## ZnO [P63/mmc]
vdW-DF-C09 results
remark: doubtful: it relaxed to a cell whose proportions differ from the given one's by over 8%
calculated Eg: 0.84 eV
measured: ZnO (P63mc): band gap = 3.37 eV (powder, 10 K, photoluminescence)

## Li-Al compound LiAl7 [No. 187]
MACE-MPA-0 (machine-learned potential) results
formation energy: -0.01 eV per atom

## calcium osmium hydride Ca2OsH6 [No. 225], +2% biaxial strain in the (110) plane
MACE-MPA-0 (machine-learned potential) results
cell volume per atom: 10.9 A^3/atom

## HfWO5 [I4mm]
revPBE results
remark: doubtful: it includes the strain energy of another functional's geometry
formation energy: -2.59 eV per atom

## hafnium zirconium tantalum nitride Hf2Zr3TaN6 [No. 156]
GGA-PBE results
formation energy: -1.60 eV per atom

## NaLiTe2 [P63/mmc], at 1.5 GPa
SevenNet-0+D3(BJ) (machine-learned potential) results
remark: doubtful: it relaxed to a cell whose proportions differ from the given one's by over 8%; without LO-TO splitting
highest-frequency Γ mode without LO–TO splitting: 232 1/cm

## MgO [Fm-3m], +3% biaxial strain in the (001) plane, other dimensions held
HSE06@PBE results
calculated Eg (direct): 5.874 eV
measured: unstrained MgO (Fm-3m): band gap = 7.7 eV (direct, optical)

## CaCH2Se3Cl [No. 12]
SevenNet-0 (machine-learned potential) results
formation energy: -0.53 eV per atom

## ordered Ge0.125Si0.875C [No. 160]
SevenNet-l3i5 (machine-learned potential) results
bulk modulus B: 205 GPa

## ZnMnSeS [No. 156]
PBE+U results
magnetization M: 1.25 Bohr magnetons per atom

## chromium molybdenum carbide CrMoC2 [No. 166]
GGA-PBEsol results
mean density of states in a window of roughly ±0.2 eV centred on EF: 0.571 states/eV per atom
average vF: 3.591 10⁵ m/s
spin polarization near the Fermi level: 29.33 %
maximum local spin moment: 1.664 μB

## cadmium beryllium selenide CdBe4Se5 [No. 119]
GGA-PBEsol results
cell volume per atom: 18.9 A^3/atom

## lithium magnesium arsenide LiMgAs [No. 62]
PET-OMAD-S (machine-learned potential) results
remark: without LO-TO splitting
highest-frequency Γ mode without LO–TO splitting: 387 1/cm

## InGaNSb [No. 25]
LAK results
mean density of states in a window of roughly ±0.2 eV centred on EF: 0.276 states/eV per atom
average vF: 7.825 10⁵ m/s

## HgZnTe2 [R3m]
GGA-PBEsol results
C44: 16.14 GPa
νH: 0.326
longitudinal wave speed cL in a polycrystal: 3.143 km s⁻¹
transverse sound velocity vt of the polycrystalline aggregate: 1.596 km s⁻¹
ΘD (elastic): 169.3 K

## rock-salt ScN
GGA-PBEsol results
remark: without LO-TO splitting
highest-frequency Γ mode without LO–TO splitting: 306 1/cm
measured: ScN (Fm-3m): highest zone-centre phonon = 340.7 cm⁻¹ (film, spectroscopic ellipsometry)